orthorhombic Ba4NiAgO8 in Cmmm, no. 65, +2% uniaxial strain along [100] / PBEsol / net spin moment: 0.05 μB/atom
monoclinic ScVTa2O8 in P2, no. 3, +1.5% biaxial strain in the (001) plane / r²SCAN / longest O–X distance (X = first-shell neighbor): 2.170 Å / strain component in the direction normal to (001): -1.322 %
cubic Rb2SiH6 in Fm-3m, no. 225, -3% biaxial strain in the (111) plane / HSE06 / lattice constant a: 8.045 Å / theoretical density: 2.620 g/cm3 / mean NN distance: 1.875 Å / shortest bond length from Rb to its first coordination sphere: 2.829 Å / longest Rb–X distance (X = first-shell neighbor): 2.939 Å / strain component in the direction normal to (111): 2.139 %; vs measured: unstrained Rb2SiH6 (Fm-3m): a = 8.157 Å (powder X-ray diffraction)
epsilon-Bi2O3, +1% uniaxial strain along [100] / GW (G₀W₀@r2SCAN) / theoretical direct band gap: 3.266 eV / median energy of optical excitations: 7.063 eV; vs measured: unstrained Bi2O3 (β, tetragonal, P-421c): band gap = 2.58 eV
NaNbO3 in Pm-3m, at 2 GPa / HSE06 (remark: doubtful) / average electron effective mass: 0.40 m_e
Pb3SnS4 in C2/c / HSE06 / formation energy: -0.49 eV per atom
tetragonal TaNbTe in P4mm, no. 99 / HSE06+D3(BJ) (remark: without LO-TO splitting) / highest-frequency Γ mode without LO–TO splitting: 252 1/cm
orthorhombic AuCu4NiSn2 in Amm2, no. 38 / EV93 / electronic density of states near the Fermi level (within about 0.2 eV): 0.401 states/eV per atom
trigonal Ba3ScCo2O9 in P-3m1, no. 164 / PBEsol / electronic density of states near the Fermi level (within about 0.4 eV): 0.579 states/eV per atom / spin polarization around the Fermi energy: -57.11 % / largest local magnetic moment (spin contribution): 1.057 μB
C11H8BrN3O in P-1, at 4 GPa / HSE06+D3 / theoretical direct band gap: 3.070 eV
MgHg2ZnTe4 in I-4 / sX-LDA / theoretical direct band gap: 1.176 eV
orthorhombic SrCaIrPtSn4 in Amm2, no. 38, +0.5% biaxial strain in the (001) plane / PBEsol / volume: 23.1 A^3/atom
W2ReS4Se2 in Cm / LDA (remark: doubtful: it includes the strain energy of another functional's geometry) / formation energy: -0.70 eV per atom
rhombohedral Hg2Zn3Se4Te in R3m, no. 160, at 6 GPa / Stillinger-Weber (force field) / volume: 24.0 A^3/atom
tetragonal YbMn2Sn2 in I4/mmm, no. 139 / MS-B86bl (remark: not the ground state; 4f moments left out) / electronic density of states near the Fermi level (within about 0.2 eV): 0.533 states/eV per atom / spin polarization around the Fermi energy: -20.54 % / largest local magnetic moment (spin contribution): 3.920 μB
rhombohedral NpIr2 in R-3m, no. 166 / r²SCAN / formation energy: -0.74 eV per atom
MgScRhPt in P42/mmc / SG4 (remark: doubtful) / relative energy E_rel (reference: F-43m ordering): -16.62 meV atom⁻¹
LiMgPdSn-type MnFeCoGa, +0.75% biaxial strain in the (001) plane / PBEsol / volume: 11.1 A^3/atom
rhombohedral LaNi4Ga2Al in R-3m, no. 166 / PBEsol+SOC / electronic density of states near the Fermi level (within about 0.2 eV): 0.630 states/eV per atom
NaScW2O8 in P-3m1 / HSE06 / theoretical direct band gap: 5.820 eV / median energy of optical excitations: 10.02 eV
cubic Ba2RuHgO6 in Fm-3m, no. 225 / r²SCAN / electronic density of states near the Fermi level (within about 0.2 eV): 0.563 states/eV per atom / spin polarization around the Fermi energy: 99.32 % / largest local magnetic moment (spin contribution): 1.212 μB
rhombohedral Mg4Be3S6Se in R3m, no. 160 / r²SCAN / theoretical band gap: 3.39 eV
orthorhombic Ti6Co5Ir in Immm, no. 71, -2% uniaxial strain along [010] / PBEsol / theoretical band gap: 0.00 eV
orthorhombic BaCu3O4 in Cmmm, no. 65 / EV93 / electronic density of states near the Fermi level (within about 0.2 eV): 0.188 states/eV per atom / spin polarization around the Fermi energy: 31.62 % / largest local magnetic moment (spin contribution): 0.413 μB
cubic Ni2InSn3 in Pn-3m, no. 224 / PBEsol / volume: 19.5 A^3/atom
orthorhombic ScWB2 in Amm2, no. 38 / LDA (remark: doubtful) / average band velocity magnitude at E_F: 4.648 10⁵ m/s
Zr3Ge4 in Cmcm, +2% biaxial strain in the (100) plane / PET-MAD-S 1.6 (machine-learned potential) / E_strained − E_unstrained: 9.014 meV atom⁻¹ / ⟨σ_∥⟩ (tension positive): 3.702 GPa
Al3Ga4N4P3 in Imm2, +4.5% uniaxial strain along [010], other dimensions held / BEEF-vdW / electronic density of states near the Fermi level (within about 0.4 eV): 0.043 states/eV per atom
rhombohedral Mg4Rh2NiAu in R-3m, no. 166 / SevenNet-0 (machine-learned potential) / incompressibility: 107 GPa
monoclinic Zn2LaAuTe4 in P2/m, no. 10 / AM05 / theoretical band gap: 0.00 eV
monoclinic Ag2CuIn2 in C2/m, no. 12 / PET-OMat-S (machine-learned potential) / formation energy: 0.04 eV per atom
rhombohedral CaBiSeS in R3m, no. 160 / r²SCAN / lattice constant a: 4.431 Å / length of lattice vector c: 18.64 Å / theoretical density: 5.660 g/cm3 / mean NN distance: 2.964 Å